DFT results

Calculations on Pd7Al2Ga2 (P-6m2) with DFT-PBEsol (remark: doubtful: it includes the strain energy of another functional's geometry) yield a formation energy per atom of -0.6 eV/atom.
Calculations on TiPbLi2Se4 (Pmm2) with PET-OMat-S (machine-learned potential) yield a formation energy per atom of -0.9 eV/atom.
Calculations on zinc-blende AlSb (at 0.5 gigapascals) with DFT-PBE yield a density ρ of 4.141 g cm⁻³, a mean nearest-neighbor separation of 2.686 Å and a minimum pair distance r_min around Al sites of 2.686 Å. In the lab, AlSb (zincblende, F-43m) at ambient pressure shows a density of 4.22 g/cm³.
Calculations on ordered Cd0.5Zn0.5S0.75Se0.25 (P3m1) with DFT-PBEsol yield a calculated Eg^dir of 1.180 eV.
With DFT-r2SCAN, we obtain for Ta2Nb3V2C7 (R3m) (-1% strain applied along the [0001] axis) a DOS within ~0.4 eV of EF of 0.403 states/eV per atom, a total energy per atom referenced to zero strain of 1.364 meV per atom and a longitudinal stress in uniaxial tension (+) or compression (−) of -4.282 GPa.
Calculations on VTi2HfSi8 (Pm) with SCAN (remark: doubtful: it includes the strain energy of another functional's geometry) yield a formation energy per atom of -0.4 eV/atom.
With DFT-HSE06, we obtain for PbGeSi2O8 (P3m1) a calculated band gap of 2.5 eV.
Calculations on PbNaI3 (Pm-3m) with DFT-PBE yield a cell volume per atom of 51 Å3/atom.
With MACE-MPA-0 (machine-learned potential), we obtain for ordered In0.5GaAl0.5O3 (R3) (-1.5% equibiaxial strain in (0001)) a cell volume per atom of 10 Å3/atom.
With revPBE, we obtain for ordered NaMnP0.5As0.5 (P4mm) (moments aligned ferromagnetically) (remark: doubtful: it includes the strain energy of another functional's geometry) a formation energy per atom of -0.3 eV/atom.
Calculations on Ta2YLaO8 (C2) (-0.75% equibiaxial strain in (001)) with DFT-PBE yield an a-axis length of 7.111 Å, a unit cell dimension b of 11.24 Å, a c-axis length of 5.143 Å, a density ρ of 7.522 g cm⁻³, a mean nearest-neighbor separation of 1.983 Å and a minimum distance from O to its nearest neighbors of 1.867 Å.
Calculations on InPd2Sr2 (C2/c) (+1.6% [001] uniaxial strain, lateral dimensions fixed) with DFT-r2SCAN yield a mean nearest-neighbor separation of 2.953 Å, a minimum distance from Sr to its nearest neighbors of 3.215 Å and a maximum first-shell Sr–neighbour separation r_max of 3.913 Å.
With PET-OMat-S (machine-learned potential), we obtain for ordered Zr0.5Ti0.5Se2 (I-4m2) (+4.5% equibiaxial strain in (001)) a cell volume per atom of 27 Å3/atom. When unstrained Zr0.5Ti0.5Se2 (P2/m) is measured, the volume is 23.13 Å³/atom (diffraction).
Calculations on PbSi5C5Sn (Cm) with DFT-r2SCAN (remark: doubtful: it includes the strain energy of another functional's geometry) yield a formation energy per atom of 0.5 eV/atom.
With PBE+D3(BJ), we obtain for ordered Ga0.25Al0.75As0.75Sb0.25 (Cm) ([001]–[010] shear strain: +1.5%) a calculated Eg^dir of 1.087 eV.
Calculations on MoTaSe3S (P3m1) with DFT-PBEsol yield a DOS at EF of 0.525 states/eV per atom.